Computed values

| crystal | space group | theory | result | experiment |
|---|---|---|---|---|
| Pd3Pt3Ag2 | C2/m | r2SCAN | ωp 4.11 eV; rms electron group velocity at EF 2.86 ×10⁵ m/s; figure of merit ρ0λ 10.1 ×10⁻¹⁶ Ω m²; min. plasma freq. 3.80 eV; ħω_p (max) 4.57 eV; ρ × λ (best axis) 8.67 ×10⁻¹⁶ Ω m² | - |
| Hg4I | C2/m | r²SCAN+rVV10 | CIELAB lightness L* 71; CIE a* 0.00; CIELAB b* -6; colour coordinate C* (CIELAB) 6 | - |
| Gd2(C2O4)(HPO3)2·4H2O | P-1 | r2SCAN | elastic tensor component C24 7.9 GPa; elastic tensor component C25 3.2 GPa; elastic tensor component C26 -13.9 GPa; elastic tensor component C34 6.7 GPa; elastic tensor component C35 12.9 GPa; elastic tensor component C36 -3.3 GPa | - |
| C10H12Br6N4O | Fdd2 | r²SCAN+rVV10 | mean atomic volume 13.7 A^3/atom | volume 14.04 Å³/atom (293 K, diffraction) |
| PbAm3I8 | P3m1 | r²SCAN+rVV10 | Vzz at the Pb nucleus 1.60 ×10²¹ V/m²; asymmetry parameter η of the Pb EFG tensor 0.00 | - |
| AgMnCrCl6 | P-31c | r²SCAN+U | silver 4d occupation number per atom 9.9; silver 4d band centre (filled states only, valence band top at zero) -1.82 eV; manganese 3d occupation number per atom 5.2; manganese 3d band centre (filled states only, valence band top at zero) -3.08 eV; chromium 3d occupation number per atom 4.4; chromium 3d band centre (filled states only, valence band top at zero) -2.91 eV | - |
| Zr4CoIr | I422 | r2SCAN | Co quadrupolar coupling constant CQ (absolute value) 35.4 MHz; highest NQR transition frequency for Co 7.56 MHz | - |
| Y3InSe2 | Immm | r²SCAN+rVV10 | enthalpy of formation -1.57 eV per atom | - |
| Cu2AuIn | Pmmn | r2SCAN | imaginary part of the interband dielectric function at 3 eV 11; imaginary part of the interband dielectric function at 5 eV 4.7 | - |
| Sr3Ca4Sn3N2 | Cmmm | r2SCAN | ωp 1.33 eV; rms electron group velocity at EF 3.82 ×10⁵ m/s; figure of merit ρ0λ 116 ×10⁻¹⁶ Ω m²; min. plasma freq. 0.49 eV; ħω_p (max) 1.80 eV; ρ × λ (best axis) 65.6 ×10⁻¹⁶ Ω m² | - |
| sodium hexachloromolybdate(III) | P-31c | r²SCAN+U+rVV10 | bulk modulus B0 24 GPa | - |
| MgNiRhAl | F-43m | r2SCAN | nickel 3d occupation number per atom 9.0; centroid of the occupied Ni 3d PDOS (EF = 0) -2.12 eV; rhodium 4d occupation number per atom 8.7; centroid of the occupied Rh 4d PDOS (EF = 0) -3.06 eV; aluminum 3p occupation number per atom 2.6; centroid of the occupied Al 3p PDOS (EF = 0) -3.84 eV | - |
| Rh2CuAl3 | P4/mmm | r2SCAN | absorption cross section per unit volume of a small sphere in water from 400 to 700 nm 21 μm²/μm³; absorption cross section per unit volume of a small sphere in water from 700 to 1350 nm 4.0 μm²/μm³ | - |
| TlBa2Cr2F11 | I4/mmm | r²SCAN+U shifted to the HSE06 gap | static refractive index n(0) 1.55; ion-clamped dielectric constant 2.41; n at 589 nm 1.57; static electronic birefringence 0.006; birefringence at 589 nm 0.006; Abbe number Vd 64 | - |
| phosphorus oxynitride | Cc | r2SCAN | energy above the hull (EAH) 24 meV/atom; E_coh 4.93 eV per atom; crystallographic density Dx 2.92 g/cm^3 | - |
| Ca2VO3(AsO4) | Cm | r²SCAN shifted to the HSE06 gap | photon energy hν at the 1 per micron onset of direct absorption 5.40 eV; theoretical onset energy in excess of the band gap Eg 0.12 eV; photon energy hν at the 10 per micron onset of direct absorption 5.47 eV; direct-transition absorption coefficient α(589 nm) 0.00 per μm; theoretical maximum power conversion efficiency of a 0.5 μm thick solar cell from direct absorption 0.0 % | - |